Computed values

Within PET-OMat-S (machine-learned potential), SnMg$_2$F$_6$ (space group P$\bar{6}$2m) (+1% strain applied along the [0001] axis) is found to have an average volume per atom of 14 Å³ per atom.
LaAg$_5$ (space group F$\bar{4}$3m) was studied in r²SCAN+SOC, where its average volume per atom equals 20 Å³ per atom.
Ti2SiGe (space group C2/m) (+0.5% biaxial strain in the (100) plane) was studied in GGA-PBEsol, where its theoretical bandgap equals 0.0 eV.
Within GGA-PBEsol, Ag$_2$ZnCl$_4$ (space group Aem2) (remark: doubtful) is found to have an orientationally averaged effective hole mass (harmonic average) of 2.617 m0.
Within r²SCAN, Mn$_3$Fe$_3$PtNi (space group P4mm) is found to have an E$_f$ of -0.1 eV atom⁻¹.
Within HSE, UFeS₃ (space group Cmcm) (uniaxial strain ε = +1.6% along [001]) is found to have a largest atomic spin magnetic moment of 1.982 Bohr magnetons.
CdBe$_3$S$_3$Se (space group Amm2) was studied in PET-MAD-S 1.6 (machine-learned potential), where its average volume per atom equals 18 Å³ per atom.
Within GGA-PBEsol, ordered Hf$_{0.5}$Ti$_{1.5}$SiC$_3$ (space group P3m1) (+0.8% strain applied along the [11$\bar{2}$0] axis) is found to have a strain energy per atom of 0.466 meV per atom and a uniaxial stress (tension positive) of 1.728 GPa.
Mo$_3$CrAl$_2$C$_2$ (space group P3m1) was studied in RPA@r²SCAN, where its E$_f$ equals -0.2 eV atom⁻¹.
Within GFN1-xTB (tight binding), delta′-Ti2N (space group I41/amd) (+2.4% uniaxial strain along [001]) is found to have a strain energy per atom of 3.032 meV per atom and a uniaxial stress (tension positive) of 3.051 GPa.
Within r²SCAN, Cr2Se3 (space group P-31c) (+1% biaxial strain in the (0001) plane) is found to have an average volume per atom of 21 Å³ per atom. In experiments on unstrained Cr2Se3 (R-3), the volume is 19.49 Å³/atom (diffraction).
Within GGA-PBEsol, CeFe₂Al₃ (space group P6/mmm, hexagonal) (remark: doubtful) is found to have an average volume per atom of 16 Å³ per atom.
K3TeO4F (space group P-43m) was studied in HSE (remark: doubtful), where its orientationally averaged effective hole mass (harmonic average) equals 5.142 m0.
TiP2O6F2 (space group P-3m1) was studied in G0W0+BSE, where its E$_b$^exc of the direct-exciton ground state equals 1.338 eV, its first bright exciton energy E$_X$ equals 4.201 eV and its 589 nm refractive index with excitonic contributions included equals 1.770.
Within GGA-PBEsol, Sr$_3$TiSnO$_7$ (space group I4mm) is found to have an electron effective mass of 0.64 m0.
NaSc₂SbO₆ (space group R3, rhombohedral) was studied in r²SCAN, where its electron effective mass equals 0.68 m0.
Within r²SCAN, AgCu2AsS4 (space group Pmn21) is found to have an E$_f$ of -0.3 eV atom⁻¹.
CaInCl$_3$ (space group R3m) was studied in r²SCAN, where its E$_f$ equals -2.0 eV atom⁻¹.
ScBiS2 (space group C2/c) was studied in LDA, where its theoretical bandgap equals 0.0 eV.
Ti3Nb3Ge2Si (space group P-62m) was studied in GGA-PBEsol, where its reflectance (589 nm) equals 58.31 %, its refractive index at 589 nm equals 2.750, its optical extinction coefficient at a wavelength of 589 nm equals 3.510, its refractive index at 193 nm equals 1.675 and its optical extinction coefficient at a wavelength of 193 nm equals 2.143.
ordered In$_{0.5}$Ga$_{0.5}$Se (space group P3m1) was studied in MACE-MPA-0+D3(BJ) (machine-learned potential), where its incompressibility equals 31 GPa.
CaZnSSe (space group R3m) was studied in HSE06@PBE, where its theoretical bandgap equals 2.6 eV.
Fe$_5$GaIn$_2$ (space group P4/mmm) (under 20 GPa pressure) was studied in GAM, where its mean density of states in a window of roughly ±0.4 eV centred on E$_F$ equals 0.831 states/eV per atom, its spin polarization around the Fermi energy equals -59.45 % and its largest atomic spin magnetic moment equals 2.872 Bohr magnetons.
PtSnMoTe$_6$ (space group P3m1) was studied in r²SCAN (remark: doubtful: it includes the strain energy of another functional's geometry), where its E$_f$ equals -0.2 eV atom⁻¹.
C$_8$H$_{20}$Cu$_2$I$_2$N$_4$S$_4$ (space group P$\bar{1}$) (under 0.5 GPa pressure) was studied in DD-RSH-CAM, where its theoretical smallest valence-to-conduction band gap at the same k-point equals 4.730 eV.
La$_2$Si$_2$O$_7$ (space group C2/m) was studied in GGA-PBEsol, where its D$_{calc}$ equals 4.594 g/cm³, its mean nearest-neighbour distance equals 1.783 Å, its unit-cell parameter a equals 7.254 Å, its lattice parameter b equals 9.465 Å, its unit-cell edge length c equals 4.781 Å and its β (conventional cell) equals 100.9 degrees. Experiment gives La2Si2O7 (monoclinic, P21/c) a density of 4.85 g/cm³.
Within LDA, Ba2MnSe4 (space group Fmmm) (remark: not the ground state) is found to have a mean density of states in a window of roughly ±0.4 eV centred on E$_F$ of 0.707 states/eV per atom and a largest atomic spin magnetic moment of 3.181 Bohr magnetons.
PuSb (space group Fm$\bar{3}$m) (under biaxial strain of +2.25% in the (001) plane) was studied in mBEEF, where its total magnetic moment per atom equals 2.5 μ_B/atom. Measurements on unstrained PuSb (Fm-3m) find a saturation moment per atom of 0.34 μB (single crystal, 5 K, SQUID magnetization).
Within MACE-MPA-0 (machine-learned potential), ordered Hf$_{0.5}$Zr$_{0.5}$Ni$_4$As$_2$ (space group Cmmm) (under biaxial strain of -1% in the (100) plane) is found to have an average volume per atom of 13 Å³ per atom.
Within PET-OMAD-S (machine-learned potential), MoIrCu$_4$ (space group F$\bar{4}$3m) is found to have an E$_f$ of 0.1 eV atom⁻¹.
Within GGA-PBEsol, Nb$_8$Ni (space group Fmmm) (under 4 GPa pressure) is found to have a mean density of states in a window of roughly ±0.2 eV centred on E$_F$ of 0.974 states/eV per atom.
Within PBEsol+SOC, RhCo$_3$Ni$_2$Pt$_6$ (space group I4/mmm) is found to have a mean density of states in a window of roughly ±0.4 eV centred on E$_F$ of 1.345 states/eV per atom, a largest atomic spin magnetic moment of 1.811 Bohr magnetons and a largest orbital moment magnitude on any atom of 0.092 Bohr magnetons.